First-principles data

compound  space group  system  method  formation energy per atom [eV atom⁻¹]  measured
Cu15Mg8CrO32  #12  -  r2SCAN+U  -1.30  -
MgHgSn2P4  #82  -  r²SCAN  -0.21  -
Co3Pd4  #139  -  r²SCAN  0.00  -
SrCo2V2O8  #110  -  r2SCAN+U  -2.31  -
orthorhombic AgInS2  -  -  r²SCAN  -0.57  -
MgSiSbP  #24  -  r²SCAN  -0.27  -
TaBSe  #166  -  r2SCAN+D4  -0.89  -
Mg14GaAl  #187  -  r²SCAN  -0.01  -
Cs2Bi2O5  #1  -  r²SCAN  -1.32  -
HoTe3  #63  -  r2SCAN+rVV10  -1.06  -
ScPtGa  #62  -  r²SCAN  -1.15  -
CaCd2Te3  Cc  -  r2SCAN+rVV10  -0.85  -
ErZr3Ir2  #227  -  r²SCAN  -0.66  -
rock-salt PbSe  #225  -  optB86b-vdW  -0.56  formation enthalpy -102.9 kJ/mol (298 K)
ReSi7O16  #1  -  r²SCAN  -2.72  -
CrTi3S8  R-3m  -  r2SCAN+rVV10  -1.30  -
DyFe4Al8  #139  -  r²SCAN  -0.38  -
LiAlO2  #122  -  HSE06  -2.81  LiAlO2 (γ, P41212): formation enthalpy -1188.7 kJ/mol (298.15 K, solution calorimetry)
La4Pb3  #220  -  r²SCAN  -0.85  formation enthalpy -0.724 eV per atom (give or take 0.022, at 300 K, by direct isoperibol calorimetry)
BiSbTe2S  R3m  -  r2SCAN+D4  -0.26  -
Zr32N31  #221  NM calculation  r²SCAN  -1.91  -
Er3Rh3Ga8  #71  -  r²SCAN  -0.78  -
Sr16RuSi7O32  P1  -  r2SCAN0  -3.18  -
ZnNiAl4O8  F-43m  -  r2SCAN+U  -2.86  -
SrNi4Sn2  #140  -  r²SCAN  -0.29  -
Sc2Ti2O7  #12  -  r²SCAN  -3.58  -
Bi2OF4  #15  -  r2SCAN+rVV10  -2.41  -
YZnAsO  P4/nmm  -  r2SCAN+rVV10  -2.06  -
GaAlAsP  R3m  -  r2SCANh  -0.59  -
Lu5Pd2Bi  I4/mcm  -  r2SCAN+rVV10  -0.73  -
C4H10N2S  #14  -  r2SCAN+rVV10  -0.15  -
orthorhombic MnCoSi  #62  -  r²SCAN  -0.46  -